First-principles data

| Crystal | Space group | System | Functional | Result | lab value |
|---|---|---|---|---|---|
| BaTeI | C2/m, #12 | neutral I on the Te site, cell size N_atoms = 30 | DFT (PBEsol) | calculated maximum bandgap in the neighbourhood of the Fermi energy 1.095 eV; calculated HOMO-LUMO energy gap ΔE_HL 0.000 eV | - |
| Al3As2Sb | Pm, #6 | neutral vacant As site (site 4 of 4), cell size N_atoms = 48 | HSE06 hybrid DFT | calculated maximum bandgap in the neighbourhood of the Fermi energy 0.444 eV; calculated HOMO-LUMO energy gap ΔE_HL 0.444 eV; net spin magnetisation per cell 1 μB; maximum local spin moment 0.128 μB | - |
| Nb3LiO8 | P21/m, #11 | Zn-on-Li substitution, 1-in-4 replacement | DFT-LDA | calculated maximum bandgap in the neighbourhood of the Fermi energy 2.502 eV; calculated HOMO-LUMO energy gap ΔE_HL 0.000 eV | undoped Nb3LiO8 (P21/c): band gap 3.76 eV (powder, diffuse reflectance) |
| TiBaO3 | C2221, #20 | Pb-on-Ti substitution (site 1 of 2), 1-in-6 replacement | HSE06 hybrid DFT | calculated maximum bandgap in the neighbourhood of the Fermi energy 3.747 eV; calculated HOMO-LUMO energy gap ΔE_HL 3.747 eV | undoped TiBaO3 (tetragonal, P4mm): band gap 3.3 eV |